DFT results

At the PBE level, a Hf atom occupying a Ta lattice site in TaNbP2 in P-6m2, No. 187 (1 in 9) shows a cell parameter a of 3.332 Å, a lattice parameter c of 6.691 Å, a doped-site bond distance d_avg, averaged over the 6 nearest neighbours of 2.588 Å and a change in average atomic volume of 0.773 %.

At the r2SCAN level, CuAu-type copper indium diselenide shows a cell parameter a of 4.127 Å and a lattice parameter c of 5.778 Å.

According to PBE, Bi substituting for Sn (site 1 of 2) in Sn2Si4CGe5 in P1 (1 in 4) has a cell parameter a of 3.960 Å, a b lattice parameter of 6.897 Å, a lattice parameter c of 10.60 Å, an average distance from the dopant site to its nearest neighbor of 2.402 Å and a change in average atomic volume of 1.448 %.

According to PBE+D3(BJ), WMoS4 in Pmma, No. 51 has a cell parameter a of 12.10 Å, a b lattice parameter of 3.152 Å, a lattice parameter c of 5.459 Å, a ρ of 6.509 g/cm^3, an average distance from each atom to its closest neighbor of 2.401 Å and an average layer spacing d_avg of 6.050 Å.

According to LDA, an isolated sheet of SnPbSSe has a cell parameter a of 4.136 Å, a b lattice parameter of 4.257 Å and an out-of-plane distance between the outermost atoms of 2.788 Å.

According to PBEsol, a Mg atom occupying an Al lattice site in aluminum nitride (AlN) in Fm-3m, No. 225 (1 in 27) has a cell parameter a of 4.054 Å, a doped-site bond distance d_avg, averaged over the 6 nearest neighbours of 2.097 Å and a change in average atomic volume of 0.687 %.

According to PBEsol, a N atom occupying an O lattice site (next to 2 Ge and 1 Si) in GeSiO4 in Cmmm, No. 65 (under -1% of biaxial strain in the (001) plane ({001} on the underlying tetragonal axes), 3.12% N) has a cell parameter a of 6.001 Å, a b lattice parameter of 6.067 Å, a lattice parameter c of 2.808 Å, a doped-site bond distance d_avg, averaged over the 3 nearest neighbours of 1.847 Å and a change in average atomic volume of 0.209 %.

Measurements on InPS4 (I-4) find a = 5.59 Å (tetragonal). According to PBE, InPS4 in I-4, No. 82 has a cell parameter a of 5.849 Å and a lattice parameter c of 9.144 Å.

At the PBEsol level, WCrO6 in Amm2, No. 38 (remark: doubtful) shows a cell parameter a of 7.014 Å, a b lattice parameter of 5.499 Å, a lattice parameter c of 5.551 Å, a ρ of 5.146 g/cm^3, an average distance from each atom to its closest neighbor of 1.702 Å and a mean bond length at the Cr site for 4-fold coordination of 1.675 Å.

In the lab, BaPS3 (P21/c) shows a = 6.746 Å (single crystal, 298 K, single-crystal XRD, on the paper's own axes). At the PBEsol level, BaPS3 in P2_1/c, No. 14 shows a cell parameter a of 6.665 Å, a b lattice parameter of 7.611 Å, a lattice parameter c of 11.81 Å and a β (conventional cell) of 123.2 deg.

At the PBEsol level, YSc2AlN4 in R3m shows a cell parameter a of 3.175 Å and a lattice parameter c of 30.86 Å.

According to r2SCAN+D3(BJ), Sn4S7Se in P1, No. 1 has a cell parameter a of 3.682 Å, a b lattice parameter of 6.369 Å and a lattice parameter c of 12.54 Å.

According to r2SCAN, a Fe atom occupying a Si lattice site (site 1 of 2) in GeSi3O8 in Immm, No. 71 (1 in 9) has a cell parameter a of 5.488 Å, a b lattice parameter of 5.993 Å, a lattice parameter c of 6.030 Å, a doped-site bond distance d_avg, averaged over the 6 nearest neighbours of 1.857 Å and a change in average atomic volume of 1.081 %.

At the PBE level, a H atom occupying an O lattice site (site 4 of 5) in silica (SiO2) in C2, No. 5 (1 in 16) shows a cell parameter a of 7.867 Å, a b lattice parameter of 12.12 Å, a lattice parameter c of 5.022 Å, a doped-site bond distance d_avg, averaged over the 2 nearest neighbours of 1.724 Å and a change in average atomic volume of 2.564 %.

According to PBEsol, a substitutional Cu dopant in iron (Fe) in Fm-3m, No. 225 (1 in 27) (remark: doubtful) has a cell parameter a of 3.410 Å, a doped-site bond distance d_avg, averaged over the 12 nearest neighbours of 2.457 Å and a change in average atomic volume of 0.610 %.

According to PBEsol, a Si atom occupying a N lattice site (site 1 of 3) in Sc4InN5 in R-3m, No. 166 (20% Si) has a cell parameter a of 3.208 Å, a lattice parameter c of 43.44 Å, a doped-site bond distance d_avg, averaged over the 6 nearest neighbours of 2.812 Å and a change in average atomic volume of 12.53 %.

Experimentally, TlI (Cmcm) has a = 4.582, b = 12.92, c = 5.251 Å (diffraction, on the paper's own axes) and a density of 7.1 g/cm³ (yellow rhombic). According to rev-vdW-DF2, thallium iodide (TlI) in Cmcm, No. 63 has a cell parameter a of 4.588 Å, a b lattice parameter of 12.95 Å, a lattice parameter c of 5.258 Å, a ρ of 7.044 g/cm^3, an average distance from each atom to its closest neighbor of 3.344 Å and an average layer spacing d_avg of 6.476 Å.

At the rev-vdW-DF2 level, a thin (001)-oriented layer of tin selenide (SnSe) (about 12 Å thick) shows a cell parameter a of 4.283 Å, an average distance from each atom to its closest neighbor of 2.770 Å and an out-of-plane distance between the outermost atoms of 8.901 Å.

At the rev-vdW-DF2 level, PdTe2 in Pa-3 shows a cell parameter a of 6.639 Å.

According to PBEsol, La2PtAuAl6 in Cm, No. 8 has a cell parameter a of 11.60 Å, a b lattice parameter of 4.336 Å, a lattice parameter c of 8.683 Å, a ρ of 6.823 g/cm^3, an average distance from each atom to its closest neighbor of 2.622 Å and a β (conventional cell) of 112.0 deg.

According to PBEsol, a Ba atom occupying a Sr lattice site in cubic Laves phase SrAl2 (12.5% Ba) has a cell parameter a of 8.228 Å, a doped-site bond distance d_avg, averaged over the 16 nearest neighbours of 3.470 Å and a change in average atomic volume of 0.905 %.

According to PBE, an Al atom occupying a Si lattice site (site 3 of 4) in HfTiSi4 in Amm2, No. 38 (12.5% Al) has a cell parameter a of 3.640 Å, a b lattice parameter of 3.651 Å, a lattice parameter c of 14.03 Å, a doped-site bond distance d_avg, averaged over the 8 nearest neighbours of 2.690 Å and a change in average atomic volume of 1.006 %.

According to PBEsol, Sr2HfRuO6 in I4/m, No. 87 has a cell parameter a of 5.615 Å and a lattice parameter c of 8.050 Å.

At the PBEsol level, a Ba atom occupying a Rb lattice site in rubidium chloride (RbCl) in Cmmm, No. 65 (under -1.2% of biaxial strain in the (110) plane, 12.5% Ba) shows a cell parameter a of 5.432 Å, a b lattice parameter of 5.550 Å, a lattice parameter c of 3.841 Å, a doped-site bond distance d_avg, averaged over the 8 nearest neighbours of 3.265 Å and a change in average atomic volume of 0.443 %.